In experiments on bulk NiSi (Pnma), the band gap is 0 eV (a metal, no gap).
Q: What does LDA give for a (100)-oriented MnP-type nickel monosilicide surface in Pnma, #62 (15.3-Å-thick slab)?
A: The calculated band gap is 0.00 eV.

As measured, bulk SrSi2 (SrSi2 type, P4332) has a band gap of 0.04 eV (thermal gap from carrier density at 180-300 K, Hall carrier density).
Q: What does HSE06 give for a (001)-oriented strontium disilicide surface in P4₁32, #213 (9.7-Å-thick slab)?
A: The calculated band gap is 0.00 eV.

Experimentally, GaAlO3 (alloy, R-3c) has a band gap of 6.45 eV (film, XPS energy-loss onset).
Q: What does PBEsol give for a (0001)-oriented GaAlO₃ surface in R3̄, #148 (13.3-Å-thick slab)?
A: The calculated band gap is 3.75 eV.

Task: estimate the PBEsol result for a (100)-oriented NiZnAl₄ surface in I422, #97 (12.1-Å-thick slab).
Answer: calculated band gap 0.00 eV

Q: What does r2SCAN give for Zn₂CdS₃ in Cmc2₁, #36?
A: The calculated band gap is 2.28 eV.

Task: estimate the PBE result for ScInAl₂O₆ in R3, #146.
Answer: calculated band gap 3.62 eV

Q: What does PBEsol give for Ni₂PtPd₃Si₃ in Amm2, #38?
A: The calculated band gap is 0.00 eV.

Task: estimate the PBE result for a (112̄0)-oriented CaZn₂As₂ surface in P3̄m1, #164 (8.4-Å-thick slab).
Answer: calculated band gap 0.89 eV